DFT results

## Al5GaSb6 [Cm]
r2SCAN results
cell length a: 19.01 angstrom
b-axis length: 4.371 angstrom
c: 8.742 angstrom
D_calc: 4.394 g/cm³
average nearest-neighbor distance: 2.671 angstrom
cell angle beta (conventional cell): 103.3 deg

## RuCuAl4 [P4/mmm]
PBEsol results
D_calc: 4.605 g/cm³
average nearest-neighbor distance: 2.518 angstrom
cell length a: 4.270 angstrom
c: 5.390 angstrom
average of the 10 shortest interatomic distances from the Ru site: 2.551 angstrom

## NbP [I41md], +0.8% uniaxial strain along [110]
r2SCAN results
average lateral strain: -0.166 %

## Ge2SbGaSe5 [P3m1]
HSE06 results
calculated minimum direct band gap: 0.589 eV

## Si3C [R3m], -3% uniaxial strain parallel to [0001]
GFN1-xTB (tight binding) results
remark: doubtful: it relaxed to a cell whose proportions differ from the given one's by over 8%
average DOS within approximately ±0.2 eV of the Fermi level: 0.069 states/eV per atom
elastic strain energy: 10.36 meV atom⁻¹
tension-positive uniaxial stress: -7.001 GPa

## platinum(IV) sulfide, isolated sheet
PET-OMAD-S+D3(BJ) (machine-learned potential) results
remark: without LO-TO splitting
maximum zone-center phonon frequency (no LO-TO splitting): 335 cm⁻¹

## V4P2O [P-6m2]
PBE results
average DOS within approximately ±0.2 eV of the Fermi level: 1.186 states/eV per atom

## Ge5Si9 [R3m], +1.5% uniaxial strain along [0001]
LDA results
average electron effective mass: 0.26 m_e

## cubic perovskite lead metastannate, 4 GPa, initial space group Pm-3m
GW (G0W0@PBE) results
calculated minimum direct band gap: 4.250 eV
measured: PbSnO3 (Fd-3m) at ambient pressure: band gap = 2.8 eV (powder, UV-vis diffuse reflectance)

## WZ aluminum arsenide, -2% biaxial strain parallel to (10-10)
GFN1-xTB (tight binding) results
elastic strain energy: 6.462 meV atom⁻¹
average in-plane stress (tensile positive): -2.403 GPa

## TiSiC2 [Cm]
PBE results
remark: doubtful
average electron effective mass: 5.11 m_e

## Sn2STe [Pm], on the lattice of Ge2STe
PBEsol results
remark: doubtful
average v_F: 4.615 10⁵ m/s

## GeSi3O8 [C2], +2% biaxial strain in the (001) plane, other dimensions held
r2SCAN results
average electron effective mass: 0.59 m_e

## hexagonal tungsten mononitride [P-6m2], +1% biaxial strain parallel to (0001)
PET-MAD-S 1.6 (machine-learned potential) results
softest optical mode frequency at q = 0 (negative if unstable): 391.3 cm⁻¹

## zirconium germanate [C2/m]
rigid-ion Morse (force field) results
remark: doubtful: it relaxed to a cell whose proportions differ from the given one's by over 8%
mean atomic volume: 12.7 Å^3/atom
measured: ZrGeO4 (I41/a): volume = 10.41 Å³/atom (diffraction)

## β-titanium
LDA results
remark: doubtful
mean atomic volume: 15.9 Å^3/atom
measured: volume = 17.68 Å³/atom (298 K, diffraction)